DFT results

When RbU(BO3)2 [R-3] is calculated with r2SCAN+U, the average Bader volume of Rb is 26.2 Å3, the average Bader volume of U is 15.6 Å3, the average Bader volume of B is 1.8 Å3 and the average Bader volume of O is 17.2 Å3. We ran r2SCAN+U on AcCrO4 [I41/amd] and found that its me* is 3.30 m₀. We ran r2SCAN+U on ZnMnSiO5 [P-1] and found that its effective hole mass 9° away from the [111] direction is 2.6 m₀, its hole mass 22° off the a-axis is 5.3 m₀ and its effective hole mass 13° away from the [1−11] direction is 8.3 m₀. When Li2NiP2S6 [P312] is calculated with r2SCAN, the principal EFG component Vzz at the S site is 18.7 ×10²¹ V/m², the asymmetry parameter of the electric field gradient at S is 0.31, the magnitude of the S quadrupole coupling constant is 31.3 MHz and the highest zero-field quadrupole resonance frequency of the S nuclei is 15.9 MHz. When FrEuO2 [P63/mmc] is calculated with r2SCAN, the principal EFG component Vzz at the Fr site is -51.5 ×10²¹ V/m², the asymmetry parameter of the electric field gradient at Fr is 0.00, the principal EFG component Vzz at the O site is 1.30 ×10²¹ V/m², the asymmetry parameter of the electric field gradient at O is 0.00, the magnitude of the O quadrupole coupling constant is 0.806 MHz and the highest zero-field quadrupole resonance frequency of the O nuclei is 0.242 MHz. When Ba3Mn2ScO9 [P-3m1] is calculated with r2SCAN+U, the ρ × λ (worst axis) is 82.4 ×10⁻¹⁶ Ω m² and the transport spin polarization is -100 %. When Pd7AuSe2 [I4/mmm] is calculated with r2SCAN, the average interband ε₂ between 800 and 2500 nm is 39. We ran r2SCAN+rVV10 on AgNbCl6 [C2/m] and found that its electron effective mass along a direction 2° from [101] is 1.3 m₀, its electron effective mass along [10−1] is 1.8 m₀ and its me* along b is 7.2 m₀. When Ag2U3Se8 [P-1] is calculated with r2SCAN+rVV10, the formation energy per atom is -1.02 eV/atom. We ran r2SCAN on Y7Zr [Fm-3m] and found that its free-carrier plasma frequency is 2.01 eV, its Fermi-surface rms average of vF is 1.92 ×10⁵ m/s and its ρ0 × λ is 25.8 ×10⁻¹⁶ Ω m². We ran r2SCAN on Mn5Co4Ru [P4/mmm] and found that its V/N is 11.9 Å3/atom. We ran r2SCAN+U on NiGeIrO6 [P-31c] and found that its energy above the convex hull is 89 meV atom⁻¹, its volumetric mass density is 7.52 g/cm³ and its ΔHf (incl. SOC) is -1.235 eV/atom. When La2Rh4AlSi3 [P-4m2] is calculated with r2SCAN, the ρ × λ (worst axis) is 35.4 ×10⁻¹⁶ Ω m². We ran r2SCAN on Cs3Ag2ZnF9 [P4/mmm] and found that its total magnetic moment per atom is 0.00 μB per atom. We ran r2SCAN on TiGeSe [P4/nmm] and found that its average interband ε₂ between 800 and 2500 nm is 13. We ran HSE06 on CoTe2O5 [Pnma] and found that its largest unsigned sphere-projected magnetic moment among cobalt sites is 2.61 μB. We ran r2SCAN on NaGdTiO4 [Pbcm] and found that its VB1–VB2 splitting in the spin channel of the VBM is 0.00 eV. When CaLa4Y3Se8 [R-3m] is calculated with r2SCAN+rVV10, the NN Y–Se separation is 2.88 angstrom, the NN Ca–Se separation is 2.89 angstrom and the NN La–Se separation is 3.04 angstrom. Experiment gives YVO3 (Pnma) an optical gap of 1.6 eV (at a low temperature, by spectroscopic ellipsometry, on a single crystal). When YVO3 [Imma] is calculated with r2SCAN+U, the calculated band-gap energy is 1.16 eV. We ran r2SCAN+rVV10 on FeTaSe3 [P21/m] and found that its DOS at the Fermi level (SOC included) is 0.08 per eV per atom. When TaW3 [P2/m] is calculated with r2SCAN, the elastic stiffness C46 is 14.1 GPa. When KAl9O14 [P21/c] is calculated with r2SCAN shifted to the HSE06 gap, the long-wavelength limit of the optical refractive index n∞ is 1.63, the optical dielectric constant is 2.65, the refractive index n (λ = 589 nm) is 1.64, the birefringence in the long-wavelength limit is 0.007, the refractive-index anisotropy at 589 nm is 0.008 and the Vd is 74. We ran r2SCAN+rVV10 shifted to the HSE06 gap on Bi2CuInSe5 [Cmc21] and found that its refractive index for 589 nm light polarised parallel to the a-axis is 4.98, its refractive index along the b axis at 589 nm is 4.72 and its c-axis refractive index at 589 nm is 4.64. When Sr3Mg2Ag7 [R-3m] is calculated with r2SCAN, the C_abs/V of a small sphere in water (400–700 nm) is 46 μm²/μm³ and the C_abs/V of a small sphere in water (700–1350 nm) is 2.5 μm²/μm³.